HSE gives LaTeF (P4/nmm) a computed lowest direct band-gap energy E_dir of 1.143 eV.
Experimentally, InSe (P63/mmc) has a band gap of 1.34 eV (single crystal, 17 K, optical absorption edge). r2SCAN+D3(BJ) gives β-InSe a computed lowest direct band-gap energy E_dir of 0.818 eV.
In the lab, ZrTiO4 (alloy, Pbcn) shows a band gap of 3.65 eV (diffuse reflectance at room temperature). GGA-PBE gives ZrTiO4 (P21212) a computed lowest direct band-gap energy E_dir of 2.695 eV.
r2SCAN+rVV10 predicts that a two-dimensional crystal of Hf2TiSe6 (hafnium titanium selenide) (C2/m) (number of layers: 1) has a computed lowest direct band-gap energy E_dir of 0.348 eV.
GGA-PBE gives the (10-10) face of KAlMo2O8 (potassium aluminum molybdenum oxide) (P-3m1) (9.7 Å thick) a computed lowest direct band-gap energy E_dir of 0.725 eV.
In the lab, bulk AlP (zincblende, F-43m) shows a smallest direct gap of 3.62 eV (300 K, excitonic gap, photoluminescence). LDA predicts that the wurtzite AlP (11-20) surface (7.7 Å thick) has a computed lowest direct band-gap energy E_dir of 1.797 eV.
When bulk MgTiO3 (geikielite, R-3) is measured, the band gap is 3.7 eV. GGA-PBE predicts that the (001) face of MgTiO3 (magnesium titanium oxide) (C2/m) (11.8 Å thick) has a computed lowest direct band-gap energy E_dir of 2.417 eV.
HSEsol predicts that a sheet of GeSb2Se2Te2 (R3m) (2 layers) (remark: doubtful: the gap is so narrow that the bands may be crossed or inverted) has a computed lowest direct band-gap energy E_dir of 0.222 eV.